1. Tl<sub>3</sub>AsSe<sub>2</sub>S (Cm, monoclinic): HSE06@PBE theoretical widest DOS gap near the Fermi level E<sub>F</sub> 1.432 eV, theoretical E<sub>gap</sub> (HOMO-LUMO) 1.432 eV
2. m-zirconium oxide, (010) surface plane, 5.2 Å film: DFT-PBE theoretical minimum direct band gap 2.109 eV; vs experiment: bulk ZrO2 (monoclinic, P21/c): smallest direct gap = 5.3 eV (electron energy loss spectroscopy)
3. AlGaCo<sub>2</sub> (P4/mmm, tetragonal), (110) surface plane, 4.0 Å film: DFT-PBEsol γ<sub>surf</sub> 2.22 J m⁻²
4. Sn<sub>2</sub>Zn<sub>4</sub>SiGeN<sub>8</sub> (P1, triclinic): DFT-PBE harmonic average of the effective mass of holes over crystal directions 0.425 mₑ
5. CuAlTe2 (I-42d), (110) surface, 4.3 Å film: DFT-PBE γ<sub>surf</sub> 0.27 J m⁻²
6. Mo<sub>3</sub>NbS<sub>8</sub> (P-6m2, hexagonal), neutral Vac<sub>Mo</sub> (site 1 of 2), 36-atom cell, from the pure elements: DFT (LDA) (remark: doubtful: it includes the strain energy of another functional's geometry) E<sub>form</sub> 7.05 eV
7. CoGa, (110) film, about 12 Å thick, with Hf for the outermost Ga: DFT-PBE electronic DOS in a window of about ±0.2 eV centered on the Fermi energy 0.636 states/eV per atom, spin polarization near the Fermi level -2.61 %, maximum site-projected spin moment 0.128 μ_B
8. MgSiN2, (110) film, about 10 Å thick (on the ordered crystal's own axes), with Hg for the outermost Mg: DFT-PBEsol ionisation energy 5.67 eV
9. stibnite Sb2S3 (Pnma), sheet, 1 layer: PBE+D3(BJ) ionisation energy 5.39 eV
10. yttrium trifluoride (YF<sub>3</sub>) (P-3m1, trigonal), (10-10) surface plane, 17.0 Å film: rSCAN (remark: doubtful: it includes the strain energy of another functional's geometry) γ<sub>surf</sub> 0.45 J m⁻²
11. AgNbO3 (R-3): GLLB-SC (remark: doubtful) harmonic average of the effective mass of holes over crystal directions 2.318 mₑ
12. L12 Rh<sub>3</sub>Hf, (111) surface plane, 9.1 Å film: optB86b-vdW theoretical VBM–CBM gap 0.00 eV; vs experiment: bulk Rh3Hf (Cu3Au type, Pm-3m): band gap = 0 eV (a metal, no gap)
13. InKTe<sub>2</sub> (I4/mcm, tetragonal): DFT (LDA) E<sub>f</sub> -0.70 eV atom⁻¹
14. AlScN<sub>2</sub> (P4/mmm, tetragonal), (110) surface plane, 10.7 Å film: HSEsol EA 1.90 eV
15. CrTiSb<sub>2</sub> (P-3m1, trigonal): PET-OMat-S (machine-learned potential) arithmetic mean of the Voigt and Reuss shear moduli 41.11 GPa, Young's modulus (Voigt–Reuss–Hill average) 104.7 GPa, single-crystal elastic constant C11 122.8 GPa, single-crystal elastic constant C12 59.70 GPa, single-crystal elastic constant C13 63.70 GPa, single-crystal elastic constant C33 85.59 GPa
16. YSi2TaO8 (I-4m2), neutral Si vacancy (site 2 of 2), 36-atom cell, from the pure elements: SevenNet-l3i5 (machine-learned potential) E<sub>form</sub> 11.39 eV